1. GeSiO4 (Cmmm), on the lattice of HfSiO4: r²SCAN calculated lowest direct band-gap energy E_dir 1.948 eV
2. Rb4ZrSe4 (P-43m), +2% biaxial strain in the (110) plane: HSE06@PBE calculated lowest direct band-gap energy E_dir 3.526 eV
3. MgHgSe2 (R3m), +0.8% biaxial strain in the (0001) plane: HSE06@PBE calculated lowest direct band-gap energy E_dir 0.929 eV
4. wurtzite SiGe (P6_3mc): PBE0 calculated lowest direct band-gap energy E_dir 1.837 eV
5. InGa3S4 (P3m1), +3% uniaxial strain along [1-100]: GLLB-SC calculated lowest direct band-gap energy E_dir 1.825 eV
6. AlH3 (R-3c), -2.4% biaxial strain in the (0001) plane, other dimensions held: HSEsol calculated lowest direct band-gap energy E_dir 3.453 eV [lab value: unstrained AlH3 (R-3c): optical gap = 3.72 eV (powder, UV-vis diffuse reflectance absorption edge)]
7. ScCu2GaO4 (C2/m): LDA calculated lowest direct band-gap energy E_dir 1.399 eV
8. AlSb (F-43m), +1% biaxial strain in the (001) plane: SCAN calculated lowest direct band-gap energy E_dir 1.682 eV [lab value: unstrained AlSb (zincblende, F-43m): smallest direct gap = 2.3 eV (295 K, critical point E0, electroreflectance)]
9. BeCd3O4 (P3m1): HSE06@PBE calculated lowest direct band-gap energy E_dir 1.459 eV
10. Mg2ZnO3 (P-3m1), -0.8% uniaxial strain along [1-100]: HSE06@PBE calculated lowest direct band-gap energy E_dir 5.126 eV
11. TiSi2O6 (C2), -1.6% biaxial strain in the (001) plane: SCAN calculated lowest direct band-gap energy E_dir 4.868 eV
12. CuScCl2Br2 (Cm): r²SCAN calculated lowest direct band-gap energy E_dir 0.852 eV
13. GaBP2 (P-4m2): GW (G₀W₀@PBEsol) calculated lowest direct band-gap energy E_dir 1.379 eV
14. SiCO4 (P2), +3% biaxial strain in the (001) plane: HSE06@PBE calculated lowest direct band-gap energy E_dir 8.301 eV
15. CaCl2 (Fm-3m): HSE06@PBE calculated lowest direct band-gap energy E_dir 6.389 eV [lab value: CaCl2 (Pnnm): band gap = 10.5 eV (single crystal, XPS and quantum yield)]
16. PtSn3S5Se3 (Pm): optB88-vdW calculated lowest direct band-gap energy E_dir 0.583 eV